DFT results

Rh2O3(II)-type In2O3 (+4.5% biaxial strain in the (001) plane, other dimensions held) was studied in r²SCAN, where its total energy per atom referenced to zero strain equals 58.62 meV per atom and its mean in-plane stress (negative in compression) equals 15.23 GPa. MoNi3Al2 (P4/mmm, No. 123) was studied in PBEsol, where its unit cell dimension a equals 2.726 Å, its unit-cell edge length c equals 9.705 Å, its D_calc equals 7.507 g/cm^3, its average nearest-neighbor distance equals 2.490 Å and its avg. distance from Ni to its 13 NNs equals 2.625 Å. tau-MnAl (P4/mmm) was studied in r²SCAN, where its total magnetic moment per atom equals 1.3 Bohr magnetons per atom. Within AM05, MgGeN2 (R3m, No. 160) (-0.5% uniaxial strain along [0001]) is found to have a V/N of 12 Å³ per atom. Within MS2, Cr2O (P-3m1, No. 164) (remark: not the ground state; doubtful) is found to have a density of states within about 0.2 eV of the Fermi energy of 1.025 states/eV per atom and a Fermi velocity averaged over the Fermi surface of 2.958 10⁵ m/s. Within DSH, Cs2LiAlF6 (P-3m1, No. 164) (on the lattice of Cs2LiRhF6) is found to have a calculated band gap Eg of 13.2 eV. Cd2YBiO6 (R3) was studied in PET-OMat-S (machine-learned potential), where its K0 equals 126 GPa. Within MACE-MPA-0 (machine-learned potential), SrCO3 (R3m, No. 160) is found to have a formation energy of -2.4 eV atom⁻¹. As measured, SrCO3 (Pnma) has a formation enthalpy of -1220.1 kJ/mol (298 K). Within SevenNet-0+D3(BJ) (machine-learned potential), Cd4Hg2Se2TeS3 (C2, No. 5) is found to have a formation energy of -0.4 eV atom⁻¹. In3B2NP4 (R3m, No. 160) was studied in PBEsol+D3(BJ) (remark: doubtful: it includes the strain energy of another functional's geometry), where its formation energy equals 0.1 eV atom⁻¹. Within MACE-MPA-0 (machine-learned potential), In5GaN5As (P3m1) is found to have an elastic stiffness coefficient c44 of 25.83 GPa, a Poisson's ratio (Voigt–Reuss–Hill average) of 0.353, an empirically predicted hardness HV of 4.754 GPa, a polycrystalline longitudinal sound velocity of 4.653 km s⁻¹, a polycrystalline transverse sound velocity of 2.219 km s⁻¹ and a Debye temperature ΘD from the average sound velocity of 288.6 K. Within PET-OMat-S (machine-learned potential), Ga3Al2AsSb4 (Imm2, No. 44) (+1.5% uniaxial strain along [010]) (remark: without LO-TO splitting) is found to have a highest phonon wavenumber at q = 0 (without LO–TO splitting) of 329 cm^-1. ZrV2Mo3 (P2/m, No. 10) was studied in PBEsol, where its V/N equals 15 Å³ per atom. Within HSE06, Ag2GeS2Te (Cmc2_1, No. 36) is found to have a Γ-point frequency of the computational cell's topmost phonon branch of 406.4 cm^-1. InGaP2 (Cmmm, No. 65) (at 3 GPa) was studied in PBEsol (remark: without LO-TO splitting), where its highest phonon wavenumber at q = 0 (without LO–TO splitting) equals 395 cm^-1. When InGaP2 (alloy, F-43m) at ambient pressure is measured, the highest zone-centre phonon is 372 cm⁻¹ (infrared transmission). Within HSE06, SrGeNb2O8 (C2/m, No. 12) (-3% biaxial strain in the (001) plane, other dimensions held) is found to have a calculated smallest valence-to-conduction band gap at the same k-point of 5.873 eV, a total energy per atom referenced to zero strain of 14.54 meV per atom and a mean in-plane stress (negative in compression) of -5.202 GPa.